{"compound": "IrO2", "space_group": "I4_1/amd, #141", "experiment": "IrO2 (P42/mnm): volume = 10.68 Å³/atom (diffraction)", "method": "r²SCAN", "volume [Å^3/atom]": 14}
{"compound": "ScVO4", "space_group": "P2/c, #13", "experiment": "ScVO4 (I41/amd): volume = 11.72 Å³/atom (diffraction)", "method": "r²SCAN", "volume [Å^3/atom]": 10}
{"compound": "La2NbAg", "space_group": "P4/nmm, #129", "method": "r²SCAN", "volume [Å^3/atom]": 28}
{"compound": "ScIn3S6", "space_group": "P-4m2, #115", "method": "r2SCAN+rVV10", "volume [Å^3/atom]": 23}
{"compound": "ScRh3O6", "space_group": "Pc, #7", "method": "r²SCAN", "volume [Å^3/atom]": 10}
{"compound": "YNiCoO4", "space_group": "Pnma", "method": "r2SCAN+U", "volume [Å^3/atom]": 12}
{"compound": "ZrTi2Nb", "space_group": "P-3m1, #164", "method": "r²SCAN", "volume [Å^3/atom]": 19}
{"compound": "MoIrAl3", "space_group": "P-62m, #189", "method": "r²SCAN", "volume [Å^3/atom]": 15}
{"compound": "Y3MgSn2", "space_group": "P-62m, #189", "method": "r²SCAN", "volume [Å^3/atom]": 28}
{"compound": "Mg4SnB2", "space_group": "C2/m, #12", "method": "r²SCAN", "volume [Å^3/atom]": 17}
{"compound": "Fe2VO5", "space_group": "P4_122, #91", "method": "r2SCAN+U", "volume [Å^3/atom]": 12}
{"compound": "CdTe", "space_group": "Pnnm, #58", "experiment": "CdTe (F-43m): volume = 34.01 Å³/atom (diffraction)", "method": "HSE06+D3", "volume [Å^3/atom]": 32}
{"compound": "MoPdAg2", "space_group": "P4/nmm, #129", "method": "r²SCAN", "volume [Å^3/atom]": 16}
{"compound": "MgZn3Se4", "space_group": "I-42m, #121", "method": "r²SCAN", "volume [Å^3/atom]": 24}
{"compound": "Mg2NiB2", "space_group": "P4/mbm", "method": "r²SCAN", "volume [Å^3/atom]": 11}
{"compound": "Rb2SrTc2O5F2", "space_group": "I4/mmm, #139", "method": "r²SCAN", "volume [Å^3/atom]": 14}
{"compound": "SbO2", "space_group": "C2", "experiment": "SbO2 (Pna21): volume = 12.90 Å³/atom (diffraction)", "method": "r²SCAN", "volume [Å^3/atom]": 15}
{"compound": "Ti3Co5B2", "space_group": "P4/mbm, #127", "experiment": "volume = 10.95 Å³/atom (diffraction)", "method": "r²SCAN", "volume [Å^3/atom]": 11}
{"compound": "Ti2SiN4", "space_group": "Pnma", "method": "r²SCAN", "volume [Å^3/atom]": 10}
{"compound": "stannite Cu2CoGeS4", "experiment": "volume = 18.35 Å³/atom (diffraction)", "method": "r²SCAN", "volume [Å^3/atom]": 18}
{"compound": "Y2Rh3AuHg2", "space_group": "P-4m2, #115", "method": "r2SCAN+rVV10", "volume [Å^3/atom]": 18}
{"compound": "Cr3Fe3Si2B", "space_group": "P-62m, #189", "method": "r²SCAN", "volume [Å^3/atom]": 11}
{"compound": "La2SnSb", "space_group": "Cmcm, #63", "method": "r2SCAN+rVV10", "volume [Å^3/atom]": 34}
{"compound": "Al2HfS5", "space_group": "R3m, #160", "method": "r2SCAN+rVV10", "volume [Å^3/atom]": 21}
{"compound": "BaTiS3", "space_group": "Cmc2_1, #36", "experiment": "BaTiS3 (P63/mmc): volume = 22.92 Å³/atom (diffraction)", "method": "r2SCANh", "volume [Å^3/atom]": 23}
{"compound": "TaRhZn", "space_group": "Cmcm, #63", "system": "spin-paired calculation", "method": "r²SCAN", "volume [Å^3/atom]": 15}
{"compound": "Co5Pd3", "space_group": "P4/nmm", "method": "r²SCAN", "volume [Å^3/atom]": 13}
{"compound": "Ba2PF", "space_group": "P4/nmm, #129", "method": "r²SCAN", "volume [Å^3/atom]": 29}
{"compound": "Ga2SiO5", "space_group": "P-1", "method": "r2SCAN+rVV10", "volume [Å^3/atom]": 10}
{"compound": "FrWCl7", "space_group": "P-1, #2", "method": "r²SCAN", "volume [Å^3/atom]": 30}
{"compound": "Ta4N", "space_group": "P2_1/c, #14", "method": "r²SCAN", "volume [Å^3/atom]": 16}
{"compound": "Y5N4", "space_group": "P21", "method": "r²SCAN", "volume [Å^3/atom]": 17}